DFT results

Compound & Symmetry & Case & Theory & Remark & Result & experimental value \\
\hline
LiTe & Imm2 & - & r2SCAN+rVV10 & - & atomic volume 25.7 Å³/atom & - \\
MgIn$_2$Te$_4$ & Pmn2$_1$ & - & r2SCAN+rVV10 & - & ΔE$_f$ -0.60 eV per atom & - \\
brookite TiO2 & Pbca & - & r²SCAN & - & magnetic moment 0.00 μB per atom & - \\
SnClF & Aem2 & - & HSE & - & calculated bandgap 4.07 eV & - \\
KAsF$_6$ & R$\bar{3}$ & - & r2SCAN+rVV10 & - & density ρ 3.28 g/cc; energy above the convex hull of competing phases 26 meV/atom; cohesion energy 3.82 eV per atom & - \\
hexagonal InGaO$_3$ & - & - & r2SCAN with independent particles and HSE06's gap, at 589 nm & - & optical birefringence at λ = 589 nm (provided ħω is below the direct bandgap) 0.013; n at 589 nm (for ħω < direct E$_g$) 1.98 & - \\
Li$_3$MgPb$_4$ & Im$\bar{3}$m & - & r²SCAN & - & magnetic moment 0.00 μB per atom & - \\
CeCo2B6 & Immm & - & a learned potential, Reuss's bound at 300 K, on a structure that the potential relaxed and DFT didn't & - & MLIP-predicted bulk modulus (Reuss average) at 300 K 218 GPa & - \\
Li$_4$CdP$_2$ & R3m & - & r2SCAN+rVV10 & - & density ρ 2.99 g/cc; cohesion energy 2.79 eV per atom & - \\
K$_2$AgSbBr$_6$ & Fm$\bar{3}$m & - & HSE & - & calculated direct gap E$_g$^dir 2.67 eV & - \\
Pb$_2$VO$_2$(SeO$_3$)$_2$Cl & P2$_1$ & - & r²SCAN & - & atomic volume 15.9 Å³/atom & volume 15.75 Å³/atom (293 K, diffraction) \\
Fe$_3$GeTe$_2$ & P6$_3$/mmc & - & r2SCAN+rVV10 & - & max. atomic moment 2.77 μB; magnetization 0.69 T; magnitude of the spin polarization at the Fermi level 36 %; energetic preference for ferromagnetism over the lowest-lying alternative ordering 6 meV per magnetic atom & ordered moment 1.625 μB (for Fe, saturation moment per Fe at 0 K), saturation moment per atom 0.7391 μB (2 K, vibrating-sample magnetometry) \\
Na$_2$NiTe$_2$ & Cmc2$_1$ & gap: own, wavelength: 2000, thickness: 500 & r2SCAN with independent particles and r2SCAN's gap, where absorption reaches 1 per μm & by direct transitions alone, 0.43 eV above the indirect gap & photon energy at which the absorption coefficient reaches 1 μm⁻¹ 1.00 eV & - \\
Zn$_2$Ga$_2$Te$_3$Cl$_4$ & P1 & - & r2SCAN+rVV10 & - & density ρ 4.13 g/cc; cohesion energy 2.94 eV per atom & - \\
HgTh$_2$N$_2$ & I4/mmm & - & GGA-PBE & - & atomic volume 21.9 Å³/atom & - \\
Na$_2$InAlS$_4$ & I$\bar{4}$ & - & HSE & - & calculated direct gap E$_g$^dir 3.78 eV & - \\